DFT results

Formula & Symmetry & Theory & Mean atomic volume [Å³/atom] & expt. \\
\hline
rock-salt niobium monocarbide & - & PET-OMATPES (a learned potential that was trained on r2SCAN), at its own relaxed structure and not DFT's & 11 & volume 11.16 Å³/atom (diffraction) \\
A15 V3Sn & Pm-3n & r2SCANh & 16 & volume 15.39 Å³/atom (diffraction) \\
α-gadolinium dicarbide & - & PET-OMat (a learned potential that was trained on PBE), at its own relaxed structure and not DFT's & 15 & - \\
AgZr2 & I4/mmm, No. 139 & MS2 & 21 & volume 21.08 Å³/atom (diffraction) \\